Simulation summary

Compound & Space group & System & Theory & Atomic volume [Å³ per atom] & experimental value \\
\hline
VNi2Si2 & I4/mmm & - & optB86b-vdW & 12.4 & - \\
Cd2HgZn2S5 & R3m & - & GAM & 24.7 & - \\
ZrPdNiGa & F-43m & - & r²SCAN & 15.3 & - \\
Ga2NSb & Pmc21 & -1.2% uniaxial strain along [100] & r²SCAN & 18.6 & - \\
CuGe2Te3 & Imm2 & - & HSE & 25.0 & - \\
MgCd2Zn2S5 & Imm2 & +1% biaxial strain in the (001) plane & BLYP & 24.7 & - \\
Co2SbAsS2 & P21 & - & PET-OMat-S+D3(BJ) (machine-learned potential) & 15.0 & - \\
TaWCo6 & P4/mmm & - & r²SCAN+rVV10 & 11.4 & - \\
CaAgP & P63/mmc & - & optB88-vdW & 21.3 & CaAgP (P-62m): volume 19.93 Å³/atom (diffraction) \\
SnGeSTe & Pm & -1% biaxial strain in the (100) plane & mBEEF & 28.0 & - \\
Cu2TlAlSeS3 & P1 & - & GGA-PBEsol & 20.6 & - \\
Ca2La4CoNi3 & Cm & (001) biaxial strain, ε = +2% & AM05 & 25.8 & - \\